Simulation summary

We ran PBEsol on nickel monoselenide [No. 194] (in the unit cell of NiS) and found that its direction-averaged ρλ is 8.479 10⁻¹⁶ Ω m², its basal-plane ρλ is 11.97 10⁻¹⁶ Ω m² and its product of resistivity and electron mean free path along the c direction is 5.356 10⁻¹⁶ Ω m². We ran PBEsol on CoRu2W [No. 123] (in the unit cell of TaRu2Co) and found that its direction-averaged ρλ is 7.351 10⁻¹⁶ Ω m², its basal-plane ρλ is 6.888 10⁻¹⁶ Ω m² and its product of resistivity and electron mean free path along the c direction is 8.494 10⁻¹⁶ Ω m². We ran PBEsol on RuNiCu [I4mm] and found that its direction-averaged ρλ is 6.038 10⁻¹⁶ Ω m², its basal-plane ρλ is 5.259 10⁻¹⁶ Ω m², its product of resistivity and electron mean free path along the c direction is 8.581 10⁻¹⁶ Ω m², its VRH Poisson's ratio is 0.321, its vL (polycrystal) is 5.831 km/s and its S-wave velocity of the polycrystalline material is 2.991 km/s. When TiCoPtAl [P4mm] (on the lattice of TiRuPtAl) is calculated with PBEsol, the direction-averaged ρλ is 11.12 10⁻¹⁶ Ω m² and the basal-plane ρλ is 9.182 10⁻¹⁶ Ω m². We ran PBEsol on PdNi2 [P-3m1] and found that its direction-averaged ρλ is 4.742 10⁻¹⁶ Ω m², its basal-plane ρλ is 4.452 10⁻¹⁶ Ω m², its product of resistivity and electron mean free path along the c direction is 5.453 10⁻¹⁶ Ω m², its VRH Poisson's ratio is 0.317, its vL (polycrystal) is 5.660 km/s and its S-wave velocity of the polycrystalline material is 2.931 km/s. When HfN3V2 [No. 164] (in the unit cell of HfZr2N3) is calculated with PBEsol, the direction-averaged ρλ is 16.81 10⁻¹⁶ Ω m², the basal-plane ρλ is 13.92 10⁻¹⁶ Ω m² and the product of resistivity and electron mean free path along the c direction is 28.75 10⁻¹⁶ Ω m². When CrHfN3Zr [No. 107] (in the unit cell of HfZrTiN3) is calculated with PBEsol, the direction-averaged ρλ is 9.869 10⁻¹⁶ Ω m², the basal-plane ρλ is 7.579 10⁻¹⁶ Ω m² and the product of resistivity and electron mean free path along the c direction is 24.94 10⁻¹⁶ Ω m². We ran PBEsol on Ru3Ir [P-6m2] and found that its direction-averaged ρλ is 5.229 10⁻¹⁶ Ω m². We ran PBEsol on AgLi2 [No. 191] and found that its direction-averaged ρλ is 10.13 10⁻¹⁶ Ω m², its basal-plane ρλ is 10.73 10⁻¹⁶ Ω m², its product of resistivity and electron mean free path along the c direction is 9.110 10⁻¹⁶ Ω m², its VRH Poisson's ratio is 0.323, its vL (polycrystal) is 3.647 km/s and its S-wave velocity of the polycrystalline material is 1.864 km/s. When Mo2Nb [No. 139] is calculated with PBE, the direction-averaged ρλ is 8.306 10⁻¹⁶ Ω m², the basal-plane ρλ is 7.902 10⁻¹⁶ Ω m², the product of resistivity and electron mean free path along the c direction is 9.252 10⁻¹⁶ Ω m², the VRH Poisson's ratio is 0.314, the vL (polycrystal) is 6.144 km/s and the S-wave velocity of the polycrystalline material is 3.200 km/s. We ran PBE on CoRu [No. 156] and found that its direction-averaged ρλ is 6.269 10⁻¹⁶ Ω m², its basal-plane ρλ is 5.597 10⁻¹⁶ Ω m² and its product of resistivity and electron mean free path along the c direction is 8.252 10⁻¹⁶ Ω m². When TiTaCN [P4/mmm] is calculated with PBE, the direction-averaged ρλ is 7.177 10⁻¹⁶ Ω m², the basal-plane ρλ is 7.248 10⁻¹⁶ Ω m², the product of resistivity and electron mean free path along the c direction is 7.040 10⁻¹⁶ Ω m², the VRH Poisson's ratio is 0.234, the vL (polycrystal) is 7.429 km/s and the S-wave velocity of the polycrystalline material is 4.379 km/s. When AlCuTi [No. 107] (in the unit cell of NiCuAl) is calculated with PBEsol, the direction-averaged ρλ is 11.06 10⁻¹⁶ Ω m², the basal-plane ρλ is 10.07 10⁻¹⁶ Ω m², the product of resistivity and electron mean free path along the c direction is 13.75 10⁻¹⁶ Ω m² and the VRH Poisson's ratio is 0.412. When Co2IrTa [No. 123] is calculated with PBEsol, the direction-averaged ρλ is 9.883 10⁻¹⁶ Ω m², the basal-plane ρλ is 10.81 10⁻¹⁶ Ω m², the product of resistivity and electron mean free path along the c direction is 8.434 10⁻¹⁶ Ω m², the VRH Poisson's ratio is 0.267, the vL (polycrystal) is 5.685 km/s and the S-wave velocity of the polycrystalline material is 3.207 km/s. We ran vdW-DF2 on hexagonal close-packed elemental magnesium and found that its direction-averaged ρλ is 9.086 10⁻¹⁶ Ω m², its basal-plane ρλ is 9.611 10⁻¹⁶ Ω m², its product of resistivity and electron mean free path along the c direction is 8.190 10⁻¹⁶ Ω m², its VRH Poisson's ratio is 0.268, its vL (polycrystal) is 5.856 km/s and its S-wave velocity of the polycrystalline material is 3.297 km/s. As measured, it has a Poisson's ratio of 0.291, a longitudinal speed of sound of 5797 m/s (hcp, polycrystal) and a transverse speed of sound of 3.05 km/s (drawn, annealed). When L12 lanthanum tristannide [No. 221] is calculated with PBE, the direction-averaged ρλ is 9.861 10⁻¹⁶ Ω m², the VRH Poisson's ratio is 0.287, the vL (polycrystal) is 3.529 km/s, the S-wave velocity of the polycrystalline material is 1.930 km/s and the θD from the mean sound velocity is 211.3 K. Experimentally, it has a Debye temperature of 205 K (calorimetric, experimental value quoted from Bucher et al.).